Calculated properties

Mg2Pb (space group Pnma) by r²SCAN => plasma frequency 3.46 eV, v_F,rms 7.02 ×10⁵ m/s, ρ·λ 30.2 ×10⁻¹⁶ Ω m², lowest free-carrier plasma energy 3.03 eV, ħω_p (max) 3.77 eV, product of bulk resistivity and mean free path (ρ_0λ) along the optimal axis 25.9 ×10⁻¹⁶ Ω m²
Sr2LaZn2As4 (space group C2/m) by r2SCAN+rVV10 => unscreened intraband plasma energy 2.37 eV, lowest principal unscreened plasma frequency 0.27 eV, lowest volume plasmon energy E_p 0.99 eV, interband transition threshold 1.24 eV, extent of the optically clear region above the plasmon energy 0.25 eV, opaque-surface solar absorptance α_sol 65 %
V3Mn4Al (space group Pmmm) by r²SCAN => average V Bader charge 0.57 e, average Mn Bader charge -0.56 e, average Al Bader charge 0.53 e
LaAuGa3 (space group I-4m2) by r²SCAN => number of electrons in occupied 5d states per La atom 2.1, E_F-referenced center of mass of the occupied La 5d partial DOS -2.45 eV, number of electrons in occupied 4f states per La atom 0.2, E_F-referenced center of mass of the occupied La 4f partial DOS -1.75 eV, number of electrons in occupied 5d states per Au atom 9.5, E_F-referenced center of mass of the occupied Au 5d partial DOS -5.13 eV
ordered Ba0.5Sr0.5Ir (space group Amm2) by r²SCAN => mean interband ε″ (800–2500 nm) 15
La2Au4AlSi3 (space group P-4m2) by r²SCAN => real part ε_1 of the complex permittivity for 633 nm light 5.9, dielectric loss factor ε″ at 633 nm wavelength 18
CaAu8Zn2 (space group C2/m) by r²SCAN => ε_2^inter(0.5 eV) 87, ε_2^inter(0.75 eV) 78, ε_2^inter(1 eV) 53, ε_2^inter(1.25 eV) 35, ε_2^inter(1.5 eV) 27, ε_2^inter(2 eV) 18
Sc2AgZn3 (space group Fmmm) by r²SCAN => DOS at the Fermi level 0.51 per eV per atom
Ti5Nb2Co2Pd (space group P4/mbm) by r²SCAN => V/N 15.8 A^3/atom
Sr2LaPt4Sn3 (space group P-4m2) by r²SCAN => partial DOS of Sr 4d states at E_F per eV and Sr atom 0.39, partial DOS of La 5d states at E_F per eV and La atom 0.64, partial DOS of La 4f states at E_F per eV and La atom 0.057, partial DOS of Pt 5d states at E_F per eV and Pt atom 0.21, partial DOS of Sn 5s states at E_F per eV and Sn atom 0.042, partial DOS of Sn 5p states at E_F per eV and Sn atom 0.45
Sc3CoRh2 (space group P4/mmm) by r²SCAN => nearest-neighbour Sc–Co distance 2.73 angstrom, nearest-neighbour Sc–Rh distance 2.77 angstrom
PbV2(P2O7)2 (space group P-1) by r2SCAN+U => CBM effective mass 19.00 m_e
SnSe2 (space group I-42d) by HSE06 => calculated minimum direct band gap 2.00 eV, calculated E_g (with SOC) 1.90 eV, calculated direct band gap with SOC 1.90 eV [expt.: SnSe2 (CdI2 type, P-3m1): smallest direct gap 1.62 eV (single crystal, 300 K, forbidden direct transitions, optical absorption edge); SnSe2 (P-3m1): band gap 1.0 eV (n-type)]
AlSnSbO6 (space group P-31c), tin-119 Mössbauer spectra by r²SCAN => δ(Sn) relative to CaSnO3 or SnO2 -0.02 mm/s, quadrupole splitting ΔE_Q of Sn 0.08 mm/s, V_zz at the Sn nucleus -1.01 ×10²¹ V/m², asymmetry parameter η of the Sn EFG tensor 0.00
SrIrPt (space group Imma) by r²SCAN => maximum ρλ over the transport axes 22.2 ×10⁻¹⁶ Ω m², transport spin polarisation -1 %
UPtGa5 (space group P4/mmm) by r²SCAN => maximum sphere-projected spin moment 2.18 μB [expt.: ordered moment 0.25 μB (for U)]
Ca3Pd2Ga3Ge (space group P-62m) by r²SCAN => L* (CIELAB colour) 79, CIELAB a* 0.00, CIELAB yellow-blue coordinate b* -4, CIELAB chroma 4
ScTi2TaN4 (space group P2/m) by r²SCAN => total DOS at the Fermi energy calculated with SOC 0.38 per eV per atom, SOC-corrected cohesive energy 6.80 eV/atom
CsNaTlAs (space group Imm2) by r2SCAN+rVV10 => energy offset between the first and second valence bands 0.85 eV
Gd2CI (space group P63/mmc) by r²SCAN => logarithmic derivative of the magnetic moment with respect to volume 0.08, hydrostatic bulk modulus 66.9 GPa
Y3In (space group Immm) by r²SCAN => real part ε_1 of the complex permittivity for 633 nm light 2.7, dielectric loss factor ε″ at 633 nm wavelength 18
ordered Cs0.8K0.2Au (space group P4/mmm) by r²SCAN => V_zz at the K nucleus 1.66 ×10²¹ V/m², asymmetry parameter η of the K EFG tensor 0.00, modulus of the potassium nuclear quadrupole coupling e²Qq/h 2.42 MHz, max. NQR freq. (K) 1.21 MHz
Pt9Zn2Ga (space group P4/mmm) by r²SCAN => average Pt Bader charge -0.29 e, average Zn Bader charge 0.81 e, average Ga Bader charge 1.01 e
KGaGeO4 (space group P31c) by r2SCAN shifted to the HSE06 gap => direct absorption onset at α = 1 μm⁻¹ 5.57 eV, calculated optical absorption onset relative to E_g 0.46 eV, direct absorption onset at α = 10 μm⁻¹ 5.97 eV, direct absorption coefficient at 589 nm 0.00 per μm, ideal PCE at 0.5 μm absorber thickness (direct transitions only) 0.0 %
MgZr5Ni6 (space group Immm) by r²SCAN => reflectance at 450 nm 45 %, reflectance at 550 nm 47 %, reflectance at 633 nm 45 %, reflectance at 650 nm 46 %
IO2 (space group P21/c) by r2SCAN+rVV10 shifted to the HSE06 gap => refractive index at 589 nm for light polarized at 14° to a 2.25, b-axis refractive index at 589 nm 2.37, principal refractive index at 589 nm (axis inclined 12° to c) 2.62
SrCaAuSb (space group F-43m) by r2SCAN+SOC => energy separation of the spin-split valence bands 10 meV, valence-band spin-splitting coefficient α 0.75 eV Å, spin splitting of the conduction band 37 meV, conduction band spin splitting parameter α_c 1.4 eV Å
LaRhAuAl2 (space group P4/nmm) by r²SCAN => real part ε_1 of the complex permittivity for 633 nm light -2.1, dielectric loss factor ε″ at 633 nm wavelength 16
Tl3ScSb2S6 (space group C2/m) by HSE06 => calculated band-gap energy 1.21 eV
Mg6NiO8 (space group Fm-3m) by r2SCAN+U => K/μ 1.34, longitudinal wave speed c_L 9.01 km/s, transverse wave speed c_T 5.51 km/s, Debye sound velocity v_D 6.09 km/s, θ_Debye 852 K, minimum lattice contribution to the thermal conductivity 2.5 W/mK
LiAg2ZnCl6 (space group P1) by r²SCAN => ε_2^inter(0.5 eV) 1.3, ε_2^inter(0.75 eV) 1.9, ε_2^inter(1 eV) 1.1, ε_2^inter(1.25 eV) 1.2, ε_2^inter(1.5 eV) 0.89, ε_2^inter(2 eV) 2.1
ScPdAuIn (space group F-43m) by r²SCAN => number of electrons in occupied 5s states per In atom 1.2, E_F-referenced center of mass of the occupied In 5s partial DOS -6.36 eV, number of electrons in occupied 5p states per In atom 2.6, E_F-referenced center of mass of the occupied In 5p partial DOS -3.25 eV